Computed values

When Ge2NY4 in I4/mmm is calculated with r2SCAN, the calculated band gap is 0.00 eV.
When PtTiW2 in Ama2 is calculated with HSE06, the calculated band gap is 0.00 eV.
We ran PBEsol on CdCu2GeSSe3 in P1 (remark: doubtful: the gap is so narrow that the bands may be crossed or inverted) and found that its calculated band gap is 0.02 eV.
When Mg2Hg2ZnS5 in R3m (-2.25% biaxial strain in the (11-20) plane, other dimensions held) is calculated with HSE06, the calculated band gap is 1.55 eV.
When sulfur dioxide (SO2) in Aea2 is calculated with HSE06+D3(BJ), the calculated band gap is 4.33 eV.
We ran HSE06 on L12 titanium trialuminide in Pm-3m ((001) in-plane biaxial strain of +0.5%) and found that its calculated band gap is 0.00 eV. Measurements on unstrained TiAl3 (phase not stated) find a band gap of 0 eV (metallic, no gap).
When body-centered cubic vanadium (+1.5% uniaxial strain parallel to [111]) is calculated with TASK, the calculated band gap is 0.00 eV. Experiment gives unstrained V (Im-3m) a band gap of 0 eV (a metal, no gap).
When Ba4Ge3O10 in I4/mmm (+0.75% uniaxial strain along [110]) is calculated with HSE06, the calculated band gap is 2.06 eV.
We ran r2SCAN on ordered CdSe0.25Te0.75 in Pm ((001) in-plane biaxial strain of -1.5%) and found that its calculated band gap is 0.92 eV.
We ran HISS+SOC on HgMg2Se5Zn2 in I-4m2 and found that its calculated band gap is 2.15 eV.
We ran LDA on Si2Sn in I4_1/amd and found that its calculated band gap is 0.00 eV.
We ran r²SCAN+D3(BJ) on CaBi2ZrO6 in R3 (at 3 GPa) and found that its calculated band gap is 3.56 eV.
When Cs4SiSnZn2 in Amm2 is calculated with SCAN, the calculated band gap is 0.67 eV.
We ran HSE06 on ordered MgS0.2Se0.8 in R3m and found that its calculated band gap is 3.63 eV.
When Cl4Pb5Si2Sr in C2/m is calculated with HSE06, the calculated band gap is 0.00 eV.
When ordered TaW0.5Mo0.5 in F-43m is calculated with LDA, the calculated band gap is 0.00 eV.